First-principles data

Within TM, hexagonal Ba-Ni-Li compound BaNi3Li2 (space group P6/mmm) is found to have an average DOS within approximately ±0.2 eV of the Fermi level of 0.459 states/eV per atom.
rutile vanadium(IV) oxide (space group P4_2/mnm) (at a pressure of 10 GPa) was studied in SevenNet-l3i5 (machine-learned potential), where its mean atomic volume equals 9.9 Å3/atom. In the lab, VO2 (P42/mnm) at ambient pressure shows a volume of 9.77 Å³/atom (diffraction).
Within DFT (PBEsol), triclinic Ba1 La1 Nb1 O6 Zn1 (space group P1) is found to have a θD from the mean sound velocity of 412.4 K.
MgCdZn2Te4 (space group I-4) was studied in DFT (r2SCAN), where its formation energy from the elements equals -0.68 eV per atom.
orthorhombic sodium silver iodide (Na2AgI3) (space group Immm) was studied in hybrid DFT (HSE06), where its calculated Eg equals 3.33 eV.
Within r2SCAN+rVV10, SnC2N2Te2 (space group P-1) is found to have a mean atomic volume of 24.1 Å3/atom.
Ga3Al2N5 (space group I-4m2) (at 4 GPa) was studied in hybrid DFT (HSE06), where its calculated min. direct gap equals 3.951 eV. Experiment gives Al0.4Ga0.6N (alloy, wurtzite, P63mc) a band gap of 4.22 eV (film, 295 K, optical transmission).
rhombohedral C2 Ge1 Si7 (space group R3m) (under biaxial strain of -3% in the (0001) plane, other dimensions fixed) was studied in hybrid DFT (HSE06), where its calculated Eg equals 0.00 eV.
orthorhombic Ag1 As1 S4 Sn1 (space group Imma) was studied in PET-OMAD-S (machine-learned potential) (remark: without LO-TO splitting), where its highest optical phonon frequency at Γ equals 333 cm^-1.
Within PBE0, tetragonal Cu1 Hg1 Li1 S4 Sn1 (space group I-4) is found to have a mean atomic volume of 22.1 Å3/atom.
Cu2HgSnSe2Te2 (space group Fmm2) (-1% uniaxial strain along [010]) was studied in SevenNet-0 (machine-learned potential), where its mean atomic volume equals 28.4 Å3/atom.
rhombohedral Al3 B1 In1 N5 (space group R3m) was studied in hybrid DFT (HSE06), where its calculated Eg equals 2.42 eV.